First-principles data

When PbCaTe₂ in R3̄m, rhombohedral (spin-restricted) is calculated with r²SCAN+rVV10, the cell volume per atom is 33.4 A^3/atom.
We ran GGA-PBEsol on a (011̄8)-oriented Mn₇Nb₄Zr₂ surface in R3̄m, rhombohedral (spin-restricted) and found that its workfunction is 4.06 eV.
When SrV2O4Se2 in P-1 is calculated with r²SCAN+U, the computed band gap is 0.00 eV.
When La₄AsO₂ in Cmcm, orthorhombic is calculated with r²SCAN+rVV10, the ΔHf is -2.22 eV per atom.
We ran HSE06 on Na₃Si₃N₅ in P2₁, monoclinic and found that its computed band gap is 4.31 eV.
When GaZnON in Pmc2₁, orthorhombic is calculated with r²SCAN, the D_calc is 5.86 g cm⁻³, the energy relative to competing phases is 76 meV atom⁻¹ and the atomization energy per atom is 4.06 eV per atom.
We ran r²SCAN+rVV10 on beta-BiKSe₂ and found that its computed band gap is 1.47 eV. Experiment gives BiKSe2 (R-3m) an optical gap of 1.09 eV (at room temperature, by diffuse reflectance, on a powder).
When the (211) surface of Ga4Bi3As in P-43m is calculated with r²SCAN+rVV10, the surface formation energy is 0.67 J/m^2.
We ran r²SCAN+U on lithium iron fluorosulfate (LiFe(SO₄)F) in P2₁/c, monoclinic (element: Li) and found that its computed band gap after complete Li removal is 2.62 eV.
When a (102)-oriented Zr₂PbO₂ surface in I4/mmm, tetragonal is calculated with r²SCAN, the workfunction is 3.55 eV.
When tetragonal VPbO₃ is calculated with r²SCAN, the compression modulus is 65 GPa.
We ran r²SCAN+U+rVV10 on VLaF₇ in P1̄, triclinic (remark: the magnetic order is undecided) and found that its maximum local magnetic moment is 0.77 μ_B, its magnetization is 0.09 T and its FM stabilisation energy against the most favourable competing order is 0.0 meV per magnetic atom.
When BiPa2S6 in P-1 is calculated with r²SCAN+rVV10, the D_calc is 7.46 g cm⁻³, the energy relative to competing phases is -18 meV atom⁻¹ and the atomization energy per atom is 5.30 eV per atom.
We ran optB86b-vdW on AuTlSe₂ in P4/mbm, tetragonal and found that its D_calc is 8.66 g cm⁻³, its energy relative to competing phases is -11 meV atom⁻¹ and its D(EF) is 0.09 per eV per atom.
We ran r²SCAN+DMFT at 600 K, paramagnetic on NbTi₃O₈ in P2/m, monoclinic and found that its m*/m_band (DMFT) is 1.02, its DMFT Sommerfeld coefficient per mole of formula units is 16.6 mJ/(mol K²), its largest unscreened (instantaneous) local moment along one axis within DMFT is 1.36 μ_B, its largest dynamically screened local magnetic moment along a single axis in the paramagnetic phase (DMFT) is 0.12 μ_B and its charge gap of the paramagnetic DMFT solution is 0.0 eV.
When AuGaZrO4 in C2/c is calculated with r²SCAN, the cell volume per atom is 13.6 A^3/atom.
We ran r²SCAN on Cs2ZnSn in Cmcm and found that its cell volume per atom is 44.1 A^3/atom.
When bismuth manganite (BiMnO₃) in P6₃cm, hexagonal is calculated with r²SCAN+rVV10 (remark: the magnetic order is undecided), the magnetization M is 0.27 μB per atom. Experimentally, BiMnO3 (phase not stated) has a saturation moment per atom of 0.72 μB (polycrystal, bulk).
When NaLaRu4As4 in P4/mmm is calculated with r²SCAN, the cell volume per atom is 18.8 A^3/atom.
We ran HSE06 on Tl₂TeO₆ in Pbcn, orthorhombic and found that its computed band gap is 0.85 eV.
When AlRh₅Sc₂B₂ in P4/mbm, tetragonal is calculated with r²SCAN, the G-modulus is 109 GPa and the modulus of elasticity in tension is 278 GPa.
When Fe₄MnN₅ in I4̄, tetragonal is calculated with r²SCAN, the ΔHf is -0.20 eV per atom.
When RuCrO₅ in Imm2, orthorhombic is calculated with r²SCAN+rVV10, the ΔHf is -1.34 eV per atom.
We ran r²SCAN on ScZn₂LiS₄ in P3m1, trigonal and found that its compression modulus is 64 GPa.
We ran r²SCAN on Ni₂La₃B₂N₃ in I4/mmm, tetragonal and found that its computed band gap is 0.00 eV. Experimentally, Ni2La3B2N3 (I4/mmm) has a band gap of 0 eV (a metal, no gap).
We ran HSE06 on TlOsO3 in R-3 and found that its computed min. direct gap is 2.03 eV.
When La2TbTiO6 in P21/c is calculated with r²SCAN+U (remark: 4f levels left out), the computed min. direct gap is 1.76 eV.
We ran r²SCAN+U on Mg2VO3 in Cm and found that its cell volume per atom is 9.6 A^3/atom.
We ran r²SCAN+rVV10 fit to orders on CrSeI in P3m1, trigonal and found that its magnon bandwidth from energy mapping is 116 meV, its θCW (fit to energies of magnetic configurations) is 462 K and its MFA critical temperature from a fit to different magnetic orderings is 462 K.
When Mo₂SiO₆ in Pnma, orthorhombic is calculated with r²SCAN, the maximum local magnetic moment is 0.43 μ_B, the magnetization is 0.00 T and the FM stabilisation energy against the most favourable competing order is -32.7 meV per magnetic atom.
We ran r²SCAN on CuTiSr in P4/nmm, tetragonal (remark: the magnetic order is undecided) and found that its maximum local magnetic moment is 0.08 μ_B, its magnetization is 0.03 T and its abs(P(EF)) is 0.00 %.
When Al₂MnLi in P4/mmm, tetragonal is calculated with r²SCAN, the cell volume per atom is 14.6 A^3/atom.